crystal; symmetry; case; method; result; measured
Sn2As2Te5; P-3m1; P-3m1 order with 14% unlike pairs; LDA; density of states within about 0.4 eV of the Fermi level 0.257 states/eV per atom; -
chalcopyrite CdGeAs2; -; -; MACE-MPA-0 (machine-learned potential); "shear modulus (Hill average) 19.15 GPa; Young's modulus (Hill average) 51.39 GPa; elastic constant C11 78.56 GPa; elastic constant C12 51.13 GPa; elastic constant C13 44.54 GPa; elastic constant C33 59.04 GPa"; shear modulus 29.5 GPa, Young's modulus 76 GPa, C11 94.5 GPa (tetragonal, single crystal, 298 K), C12 59.6 GPa (chalcopyrite, single crystal, 290 K, ultrasonic wave velocity), C13 59.6 GPa (single crystal), C33 83.4 GPa (chalcopyrite, single crystal, 290 K, ultrasonic wave velocity)